monoclinic ZrVC (C2/m, No. 12); vdW-DF3-opt1; electronic DOS in a window of about ±0.2 eV centered on the Fermi energy 0.729 states/eV per atom
orthorhombic Ta3MoSnP3 (Amm2, No. 38); HSE06; electronic DOS in a window of about ±0.2 eV centered on the Fermi energy 0.312 states/eV per atom
ZrGaGe2 (I4/mmm); HSE06; electronic DOS in a window of about ±0.2 eV centered on the Fermi energy 0.483 states/eV per atom; mean carrier speed at the Fermi energy 5.736 10⁵ m/s
CaInGe (P3m1), on the lattice of BaInGe; BEEF-vdW; electronic DOS in a window of about ±0.2 eV centered on the Fermi energy 0.563 states/eV per atom; mean carrier speed at the Fermi energy 4.776 10⁵ m/s
Cr2InB2 (Cmmm), +3% uniaxial strain along [010]; PBEsol; electronic DOS in a window of about ±0.2 eV centered on the Fermi energy 0.709 states/eV per atom; strain-induced change in total energy 5.239 meV/atom; uniaxial tensile stress (negative in compression) 5.131 GPa
tetragonal Pb5C4Ge (I-4m2, No. 119), -0.5% biaxial strain in the (001) plane; OFR2; electronic DOS in a window of about ±0.2 eV centered on the Fermi energy 0.136 states/eV per atom
CaMn2Bi2 (P21/m); MS0 (remark: not the ground state); electronic DOS in a window of about ±0.2 eV centered on the Fermi energy 0.520 states/eV per atom; degree of spin polarisation around EF -12.91 %; largest atomic spin magnetic moment 3.807 Bohr magnetons [experimental value: CaMn2Bi2 (trigonal CaAl2Si2-type, P-3m1): ordered moment 3.85 μB (for Mn, neutron diffraction)]
tetragonal ZrAu2 (I4/mmm, No. 139); PBEsol; electronic DOS in a window of about ±0.2 eV centered on the Fermi energy 0.542 states/eV per atom; mean carrier speed at the Fermi energy 2.481 10⁵ m/s
hexagonal ScPd2Al3 (P6/mmm, No. 191); r2SCAN; electronic DOS in a window of about ±0.2 eV centered on the Fermi energy 0.404 states/eV per atom
tetragonal Ca3AuSn2 (P4/mmm, No. 123); PBEsol; electronic DOS in a window of about ±0.2 eV centered on the Fermi energy 0.468 states/eV per atom; intraband plasma frequency ωp (isotropic average) 5.508 eV; Drude plasma frequency for light polarized in the basal plane 6.279 eV; c-axis Drude plasma frequency 3.487 eV; orientationally averaged ρλ figure of merit 14.30 10⁻¹⁶ Ω m²; ρ0λ within the basal plane 11.36 10⁻¹⁶ Ω m²
tetragonal TiRu4Zn2Ge (P4/mmm, No. 123); HSEsol; electronic DOS in a window of about ±0.2 eV centered on the Fermi energy 0.643 states/eV per atom
monoclinic HfSnSe2Te2 (C2/m, No. 12), +2% biaxial strain in the (100) plane, other dimensions held; r2SCAN+D3(BJ) (remark: doubtful: it relaxed to a cell whose proportions differ from the given one's by over 8%); electronic DOS in a window of about ±0.2 eV centered on the Fermi energy 0.358 states/eV per atom; strain-induced change in total energy 7.343 meV/atom; average in-plane stress (tensile positive) 1.859 GPa
BaNiGa2 (R-3m); revTPSS; electronic DOS in a window of about ±0.2 eV centered on the Fermi energy 0.758 states/eV per atom; mean carrier speed at the Fermi energy 4.301 10⁵ m/s
trigonal TiSTe (P3m1, No. 156); N12; electronic DOS in a window of about ±0.2 eV centered on the Fermi energy 0.542 states/eV per atom
monoclinic ZrTiNb2N2 (Pm, No. 6), on the lattice of ZrTiMo2N2; r2SCAN; electronic DOS in a window of about ±0.2 eV centered on the Fermi energy 0.364 states/eV per atom; intraband plasma frequency ωp (isotropic average) 2.991 eV; orientationally averaged ρλ figure of merit 21.72 10⁻¹⁶ Ω m²
rhombohedral La2SnTe (R-3m, No. 166); v2-sregTM; electronic DOS in a window of about ±0.2 eV centered on the Fermi energy 0.320 states/eV per atom; mean carrier speed at the Fermi energy 3.658 10⁵ m/s